We ran revPBE on rocksalt common salt (at 4 GPa) and found that its V/N is 21.5 Å³/atom. As measured, NaCl (Fm-3m) at ambient pressure has a volume of 21.99 Å³/atom (293 K, diffraction).
We ran DFT-PBE on BaHfGe2Cl (space group Cc) and found that its V/N is 27.5 Å³/atom.